Compound, Space group, System, experiment, Theory, V/N [Å3/atom]
HfPt4Se9Te, P3m1, +2.4% biaxial strain in the (0001) plane, -, HSE06+D3(BJ), 20.8
V3Cu4, "P6/mmm, #191", -, -, HISS, 12.6
HfNb2, Cmmm, -, -, GGA-PBEsol, 18.8
Be2Mg2Se3Te, "R3m, #160", uniaxial strain ∥ [1-100]: +2%, -, r²SCAN, 23.4
MgCdPt2In2, "P-4m2, #115", -, -, r²SCAN, 21.4
Ag9Cu, "P4/mmm, #123", -, -, GGA-PBEsol, 16.1
CsInO2, "R-3m, #166", -, -, PBEsol+D3, 16.4
GaO, "I4/mmm, #139", -, -, BEEF-vdW, 14.4
TaCu3Al2, P4/mmm, -, -, r²SCAN, 13.4
LiSrN, "P4_2/mmc, #131", -, -, PET-OMat-S (machine-learned potential), 18.4
Ba2SrLa3Ca6, "I4mm, #107", -, -, SOGGA, 42.5
AgCNS, "Pnnm, #58", -, volume 20.16 Å³/atom (diffraction), HSE, 21.7
Ba5Ga, "P4/mmm, #123", -, -, HSE, 55.8
Be4SO3, "Amm2, #38", (001) in-plane biaxial strain of +1%, -, optB86b-vdW, 9.1
B19 MoRh, -, uniaxial strain ∥ [010]: +1.2%, -, GGA-PBEsol, 14.3
BaCu2Te2, "I4/mmm, #139", -, -, HSE, 26.1